cobalt(II) telluride [P6$_{3}$/mmc]
functional: r2SCAN+rVV10
calculated bandgap energy: 0.00 eV

hexagonal AgNbSe2 [P6_3mc]
functional: DFT (r2SCAN)
cell volume per atom: 20.8 Å³ per atom

B2 TiRu [Pm-3m]
functional: DFT (r2SCAN)
cell volume per atom: 14.4 Å³ per atom
lab value: volume = 14.42 Å³/atom (diffraction)

MgIrSb [F-43m]
functional: DFT-PBE
total magnetic moment per atom: 0.00 Bohr magnetons per atom

cesium beryllium sulfide (Cs$_{2}$BeS$_{2}$) [Ibam]
functional: DFT (r2SCAN)
crystallographic density D$_{x}$: 3.79 g/cm³
E$_{compound}$ − E$_{competing}$ phases: 48 meV atom⁻¹
cohesive energy of the solid: 3.51 eV/atom

RuTcI$_{4}$Cl$_{2}$ [C2/m]
functional: r2SCAN+rVV10
crystallographic density D$_{x}$: 5.18 g/cm³
E$_{compound}$ − E$_{competing}$ phases: 17 meV atom⁻¹
cohesive energy of the solid: 3.14 eV/atom

scandium zirconium chloride (ScZr$_{4}$Cl$_{5}$) [P$\bar{1}$]
functional: r2SCAN+D4
crystallographic density D$_{x}$: 4.25 g/cm³
E$_{compound}$ − E$_{competing}$ phases: 9 meV atom⁻¹
DOS at the Fermi level: 0.19 per eV per atom

ThFeAsN [P4/nmm]
functional: DFT (r2SCAN)
largest atomic magnetic moment: 2.89 Bohr magnetons
saturation magnetisation μ_0M_s: 0.00 T
energy change from FM to the most stable non-FM ordering: -326 meV per magnetic atom

manganese mercury oxide (MnHg$_{8}$O) [C2/m]
functional: DFT (r2SCAN)
largest atomic magnetic moment: 3.76 Bohr magnetons
saturation magnetisation μ_0M_s: 0.00 T
abs(P(E$_{F}$)): 0.0 %
energy change from FM to the most stable non-FM ordering: -99 meV per magnetic atom

Ti3Pt3ZnSb2 [P3m1], compare: mixture
functional: PBE against the same mixture
PBE energy relative to the mixture of competing phases: 37 meV atom⁻¹

CsAlI4 [P21/c]
functional: hybrid DFT (HSE06)
calculated bandgap energy: 4.80 eV

Cs2Hg3Te4 [Ibam]
functional: r2SCAN+rVV10
cell volume per atom: 37.8 Å³ per atom

RbMn4As3 [R3m]
functional: r2SCAN+rVV10
calculated bandgap energy: 0.06 eV

ordered Hf$_{0.75}$Zr$_{0.25}$N [P$\bar{6}$m2]
functional: DFT (r2SCAN)
crystallographic density D$_{x}$: 12.06 g/cm³
E$_{compound}$ − E$_{competing}$ phases: 0 meV atom⁻¹
cohesive energy of the solid: 7.43 eV/atom
DOS at the Fermi level: 0.08 per eV per atom

rubidium chromium selenide (RbCr$_{5}$Se$_{8}$) [C2/m]
functional: DFT (r2SCAN)
cell volume per atom: 22.1 Å³ per atom

NbMo2O6 [P42/mnm]
functional: DFT (r2SCAN)
cell volume per atom: 11.5 Å³ per atom

AlSi$_{2}$P$_{5}$ [Cc]
functional: DFT (r2SCAN)
total magnetic moment per atom: 0.00 Bohr magnetons per atom

cesium hafnium sulfide (Cs$_{2}$HfS$_{3}$) [C2/m]
functional: r2SCANh
calculated min. direct gap: 3.04 eV
calculated band gap with SOC: 3.03 eV
crystallographic density D$_{x}$: 3.94 g/cm³
E$_{compound}$ − E$_{competing}$ phases: 90 meV atom⁻¹

hexagonal La2AuN [P6_3/mmc]
functional: DFT (r2SCAN)
total magnetic moment per atom: 0.17 Bohr magnetons per atom

cobalt thallium oxide (CoTl$_{8}$O) [P4/nmm]
functional: DFT (r2SCAN)
largest atomic magnetic moment: 2.37 Bohr magnetons
saturation magnetisation μ_0M_s: 0.00 T
abs(P(E$_{F}$)): 0.0 %
energy change from FM to the most stable non-FM ordering: -102 meV per magnetic atom

AgReO4 [I41/amd]
functional: DFT (r2SCAN)
ΔH$_{f}$: -1.37 eV/atom
lab value: AgReO4 (I41/a): formation enthalpy = -735.8 kJ/mol, or -1.271 eV/atom (evaluated thermochemical data)

copper iron oxide (CuFe$_{3}$O$_{6}$) [R3]
functional: r2SCAN+U
modulus of rigidity: 92 GPa
modulus of elasticity: 240 GPa

hafnium iridium silicide (Hf$_{4}$Ir$_{7}$Si$_{6}$) [Im$\bar{3}$m]
functional: DFT-PBE
ΔH$_{f}$: -0.97 eV/atom

rubidium cobalt fluoride (RbCo$_{2}$F$_{6}$) [F$\bar{4}$3m]
functional: r2SCAN+U
ΔH$_{f}$: -2.42 eV/atom

strontium iron chromium oxide (Sr$_{2}$FeCrO$_{5}$) [Ima2]
functional: r2SCAN+U
largest atomic magnetic moment: 3.68 Bohr magnetons
saturation magnetisation μ_0M_s: 0.00 T
energy change from FM to the most stable non-FM ordering: -130 meV per magnetic atom

ZnNiFe4O8 [R3m]
functional: DFT (r2SCAN)
cell volume per atom: 10.5 Å³ per atom

intermetallic LuPtSn [F$\bar{4}$3m]
functional: DFT-PBEsol
total magnetic moment per atom: 0.00 Bohr magnetons per atom

TiSn2S4 [Pbam]
functional: r2SCAN+rVV10
ΔH$_{f}$: -0.91 eV/atom

cesium silver tin sulfide (Cs$_{2}$Ag$_{2}$SnS$_{4}$) [Fddd]
functional: DFT-PBE
cell volume per atom: 32.8 Å³ per atom

ScIrGe2 [Pnma]
functional: DFT (r2SCAN)
crystallographic density D$_{x}$: 9.51 g/cm³
E$_{compound}$ − E$_{competing}$ phases: 73 meV atom⁻¹
cohesive energy of the solid: 5.43 eV/atom
DOS at the Fermi level: 0.18 per eV per atom

lithium indium diselenide [P$\bar{3}$m1]
functional: DFT (r2SCAN)
total magnetic moment per atom: 0.00 Bohr magnetons per atom

intermetallic Rh$_{2}$NbGa [Fm$\bar{3}$m]
functional: DFT-PBE
crystallographic density D$_{x}$: 10.04 g/cm³
cohesive energy of the solid: 5.76 eV/atom
DOS at the Fermi level: 1.49 per eV per atom